Simulation summary

Ti<sub>2</sub>WZrC<sub>4</sub> (R-3m) by PET-OMat-S (machine-learned potential) => bulk modulus 261 GPa
ordered Sn<sub>0.5</sub>Ge<sub>0.25</sub>Si<sub>0.25</sub> (P3m1) by DFT (PBE) => bulk modulus 47 GPa
ordered Cs<sub>0.5</sub>Rb<sub>0.5</sub>SrCl<sub>3</sub> (Amm2) by PET-MAD-S 1.6 (machine-learned potential) => bulk modulus 19 GPa
VGaC2 (P63mc, #186) by DFT (PBE) => bulk modulus 160 GPa
ordered Ta<sub>0.25</sub>Nb<sub>0.75</sub>N (Pmm2) by PET-OMAD-S (machine-learned potential) => bulk modulus 300 GPa
ordered AlP<sub>0.5</sub>As<sub>0.5</sub> (Cm) by MACE-MPA-0+D3(BJ) (machine-learned potential) => bulk modulus 96 GPa
InCd<sub>3</sub> (R-3m) by DFT (PBEsol) (remark: doubtful: it relaxed to a cell whose proportions differ from the given one's by over 8%) => bulk modulus 59 GPa
InScGe<sub>2</sub>O<sub>7</sub> (C2) by DFT (PBE) => bulk modulus 134 GPa
Y<sub>4</sub>SbAsS<sub>3</sub> (P-6m2) by SevenNet-l3i5 (machine-learned potential) => bulk modulus 60 GPa
CoCdO<sub>2</sub> (R-3m) by PET-OMat-S (machine-learned potential) => bulk modulus 140 GPa
Ga4SbAs3 (P-43m) by DFT-LDA => bulk modulus 67 GPa
NiPt<sub>2</sub>Pd<sub>3</sub>Si<sub>2</sub>Ge (Pm) by MACE-MPA-0 (machine-learned potential) => bulk modulus 174 GPa
ordered Sc<sub>0.5</sub>In<sub>0.5</sub>N (Cm) by PET-MAD-S 1.6+D3(BJ) (machine-learned potential) => bulk modulus 201 GPa
ordered Na<sub>0.5</sub>Li<sub>0.5</sub>Ta<sub>0.5</sub>Nb<sub>0.5</sub>O<sub>3</sub> (R3) by SevenNet-l3i5 (machine-learned potential) => bulk modulus 89 GPa
Ni<sub>2</sub>Co<sub>2</sub>Fe (I4/mmm) by PET-OMat-S (machine-learned potential) => bulk modulus 177 GPa
BiSbTe<sub>3</sub> (P2/m) by PET-MAD-S 1.6+D3(BJ) (machine-learned potential) => bulk modulus 28 GPa
SnTiHf<sub>2</sub>S<sub>8</sub> (Cm) by PET-MAD-S 1.6+D3(BJ) (machine-learned potential) => bulk modulus 37 GPa
Sn<sub>3</sub>Se<sub>4</sub>S<sub>2</sub> (P-1) by SevenNet-0+D3(BJ) (machine-learned potential) => bulk modulus 32 GPa
Ca4Hf3ZrTe12 (P-1) by PET-MAD-S 1.6 (machine-learned potential) => bulk modulus 45 GPa
SnSi5Ge6 (P-4m2) by DFT (PBE) => bulk modulus 68 GPa
InGaAlAs3 (Pm) by PET-OMat-S+D3(BJ) (machine-learned potential) => bulk modulus 63 GPa
Al<sub>3</sub>NiFe<sub>2</sub> (P-3m1) by EAM (force field) => bulk modulus 79 GPa
Zn<sub>2</sub>CuNaH<sub>6</sub> (Fm-3m) by DFT (PBE) => bulk modulus 62 GPa
aluminum arsenide (AlAs) by PW91 => bulk modulus 68 GPa; vs experimental value: bulk modulus = 74 GPa (X-ray diffraction in a diamond anvil cell)
Hg<sub>3</sub>ZnCd<sub>8</sub>S<sub>2</sub>Se<sub>10</sub> (P1) by PET-OMat-S+D3(BJ) (machine-learned potential) => bulk modulus 51 GPa
Sn3Si5Ge4 (P31m) by GFN1-xTB (tight binding) => bulk modulus 68 GPa
NiCoHfSi<sub>2</sub> (C2/m) by MACE-MPA-0 (machine-learned potential) => bulk modulus 172 GPa
In3GaSe4 (Pm) by MACE-MPA-0+D3(BJ) (machine-learned potential) => bulk modulus 27 GPa
ordered In<sub>0.5</sub>Al<sub>0.5</sub>N (R-3m) by DFT (PBE) => bulk modulus 198 GPa
Co<sub>2</sub>WHfSi<sub>2</sub> (Pmc2<sub>1</sub>) by PET-OMat-S (machine-learned potential) => bulk modulus 214 GPa
Mg<sub>6</sub>P<sub>3</sub>Br<sub>2</sub>Cl (R32) by PET-OMAD-S+D3(BJ) (machine-learned potential) => bulk modulus 52 GPa
In2PSb (P3m1) by DFT (PBEsol) => bulk modulus 53 GPa